First-principles data

Compound	Symmetry	Case	Functional	Remark	Result	measured
WMoS2Se2	Cm	-1.5% biaxial strain parallel to (100)	GFN1-xTB (tight binding)	doubtful: it relaxed to a cell whose proportions differ from the given one's by over 8%	cell volume per atom 17.6 A^3/atom	-
Cd2GaNbO6	P4/mmm	-	PBEsol	-	cell volume per atom 12.1 A^3/atom	-
HfSnO4	P4/mmm	-	HSE06	-	computed VBM–CBM gap 2.25 eV	-
In	Cmce	-	PBEsol	-	density of states within about 0.4 eV of the Fermi energy 0.296 states/eV per atom; directionally averaged bare plasma frequency 5.049 eV; bulk resistivity × MFP, directional mean 22.97 10⁻¹⁶ Ω m²	In (I4/mmm): plasma energy 10.9 eV (unrestricted Drude plus two-Lorentz fit)
TiHfSi	P63/mmc	-	PBEsol	-	G_VRH 85.65 GPa; VRH-averaged elastic modulus E 215.6 GPa; elastic stiffness c11 272.0 GPa; elastic stiffness c12 108.6 GPa; elastic stiffness c13 83.96 GPa; elastic stiffness c33 246.4 GPa	-
ordered Sc0.5Ga0.5N	P3m1	-	PBEsol	-	unit-cell parameter a 3.359 Å; c lattice constant 5.235 Å; ρ 4.633 g/cm^3; mean NN distance 1.984 Å; shortest Ga–neighbor distance in the first coordination shell 1.943 Å; maximum first-shell Ga–neighbour separation r_max 2.013 Å	-
WMoO6	-	sheet	PBEsol	doubtful	computed VBM–CBM gap 1.38 eV	-
Ba2SrWO6	R-3	+1% uniaxial strain along [0001], other dimensions held	r²SCAN	-	computed lowest direct bandgap 3.413 eV	-